r²SCAN+rVV10 run on BaPb2H2(CO3)2 [R-3m, rhombohedral] finished: heat of formation = -1.47 eV per atom
r2SCAN meta-GGA run on Ca2Fe7O11 [C2/m], (20-5) surface (remark: about 1.3 eV less on a face of like energy) finished: CBM depth below vacuum (semi-local functional) = 4.26 eV, semilocal ionization energy = 4.56 eV
r2SCAN meta-GGA run on stannite Cu2HgGeS4 [I-42m] finished: ε_elec from r2SCAN = 10.51
r2SCAN meta-GGA run on YZr3O [Pm-3m, cubic], (221) facet finished: work function Φ = 3.44 eV
r2SCAN meta-GGA run on Al17O21N3 [P1, triclinic], neutral oxygen vacancy, O-rich finished: formation energy = 6.94 eV
HSE06 hybrid DFT run on Sr2ZnTeO6 [I4/m] finished: theoretical minimum direct band gap = 3.51 eV; vs experimental value: Sr2ZnTeO6 (C2/m): band gap 4.14 eV (powder, 298 K, diffuse reflectance)
r2SCAN meta-GGA run on Heusler Ni2MnSb [Fm-3m] finished: largest local moment = 3.86 μB, magnetisation μ0M = 0.92 T, absolute value of the spin polarization at EF = 20 %, magnetic energy difference ΔE = E_other − EFM (lowest-energy other order) = 8 meV per magnetic atom; vs experimental value: saturation moment per atom 0.8175 μB (low-temperature magnetization)
HSE06 hybrid DFT run on Li2CN2 (dilithium cyanamide) [I4/mmm, tetragonal] finished: theoretical minimum direct band gap = 4.92 eV
r2SCAN meta-GGA run on Li2NiSi [F-43m, cubic] finished: bulk modulus B0 = 90 GPa
RPBE run on LuPt2B [P6_222, hexagonal] (remark: −0.79 eV and −0.53 eV on other faces) finished: DFT-RPBE adsorption energy E_ads of H = -0.81 eV
r²SCAN+rVV10 run on Ba2BiTaO6 [C2/m, monoclinic] finished: ρ_calc = 8.08 g cm⁻³, formation energy ΔEcp relative to the most competing phases = 4 meV atom⁻¹, E_coh = 6.05 eV per atom
DFT (PBEsol) run on TiNb2 [Cmcm], (041) surface finished: work function Φ = 3.64 eV
r²SCAN+rVV10 run on Ba3Co10O17 [R-3m, rhombohedral] finished: mean atomic volume = 10.9 Å^3/atom; vs experimental value: volume 11.20 Å³/atom (296 K, diffraction)
r2SCAN meta-GGA run on PaSbO5 [C2/c, monoclinic], neutral oxygen vacancy, O-rich finished: formation energy = 3.71 eV
r²SCAN+rVV10 run on ordered Cd0.25Zn0.75Te [P-43m, cubic], lithium interstitial (remark: may include the filling of a band) finished: E_bind (single Li interstitial) = -0.50 eV, insertion voltage for a single Li atom = -0.50 V
r²SCAN+rVV10 run on PtIrTe3 [R-3m, rhombohedral] finished: magnetic moment per atom = 0.00 μ_B/atom